| Formula | Symmetry | Case | Functional | Remark | Result | experimental value |
|---|---|---|---|---|---|---|
| Pb2Sb2O7 | Imma | - | r2SCAN | - | electron effective mass 0.75 m0 | - |
| Cu5ZnSe | P4/mmm | - | PBEsol | - | density of electronic states g(E) within roughly 0.2 eV on either side of the Fermi level 0.360 states/eV per atom; G_VRH 42.98 GPa; polycrystalline Young's modulus (Hill) 115.5 GPa; C11 160.7 GPa; C12 98.56 GPa; C13 104.7 GPa | - |
| L12-ordered Fe3Pt | - | +3% (111) biaxial strain | PBEsol | - | average volume per atom 12.8 A^3/atom | unstrained Fe3Pt (Pm-3m): volume 12.97 Å³/atom (diffraction) |
| Zr2AgIn | Cmmm | - | SG4 | - | calculated E_gap 0.00 eV | - |
| half-Heusler HfPdSn | - | +2.4% (111) biaxial strain | revM11 | - | calculated E_gap 3.81 eV | - |
| RbLi2Bi | Pmmn | - | SevenNet-0 (machine-learned potential) | - | Debye temperature from elastic constants 161.7 K | - |
| SnGe | Pmna | +2% uniaxial strain along [010] | PBEsol | without LO-TO splitting | maximum zone-center phonon frequency (no LO-TO splitting) 257 cm^-1 | - |
| Zr2Cr3Ir | R-3m | - | mBEEF | - | ΔH_f -0.16 eV atom⁻¹ | - |
| L21 TiCu2Al | - | +2% (110) biaxial strain | PET-OMAD-S (machine-learned potential) | - | lowest optical-branch frequency at the BZ center (negative for an imaginary mode) 113.3 cm^-1 | - |
| La2CuGaSb | P4/mmm | - | HSE06 | - | calculated E_gap 0.00 eV | - |
| FeZn5 | R32 | - | r2SCAN | not the ground state | average volume per atom 13.6 A^3/atom | - |
| Hf4N | Pm-3m | - | WC | - | average volume per atom 17.8 A^3/atom | - |